According to DFT-PBE, cubic perovskite potassium tantalate (uniaxial strain ε = -1.5% along [111]) (remark: without LO-TO splitting) has an ω_max(Γ) of 520 cm-1. When unstrained KTaO3 (Pm-3m) is measured, the highest zone-centre phonon is 546 cm⁻¹ (single crystal, 300 K, hyper-Raman scattering).

At the BLYP level, TiWAl2 (P4/mmm) (remark: doubtful) shows a density of states N(E) averaged over approximately EF ± 0.2 eV of 0.755 states/eV per atom and a Fermi velocity averaged over the Fermi surface of 3.004 10⁵ m/s.

At the HSE06@PBE level, PbZnS2 (P63mc) shows a theoretical direct gap Eg,dir of 2.308 eV.

According to SevenNet-0 (machine-learned potential), KBe2BO3F2 (No. 155) (initial structure: C2) has a cell volume per atom of 12.3 Å^3/atom. As measured, KBe2BO3F2 (R32) has a volume of 11.78 Å³/atom (diffraction).

According to MACE-MPA-0 (machine-learned potential), MnFeNi2 (No. 12) (uniaxial strain ε = +1% along [100]) (remark: not the ground state) has a cell volume per atom of 11.5 Å^3/atom.

According to DFT-PBE, Ag3Hg (No. 221) has a cell volume per atom of 18.9 Å^3/atom.

According to DFT-PBE, a nanosheet of gallium telluride (uniaxially strained in-plane by +6%, normal to a shortest lattice vector, remaining dimensions unchanged) has a mean nearest-neighbour distance of 2.603 Å, a vertical height h between the lowest and highest atoms of 4.911 Å, a smallest first-neighbour distance of gallium of 2.479 Å and a longest Ga bond length in the first coordination shell of 2.776 Å.

According to PW91, SrIn2 (No. 194) (uniaxial strain ε = -1% along [1-100]) has a density of states N(E) averaged over approximately EF ± 0.2 eV of 0.167 states/eV per atom.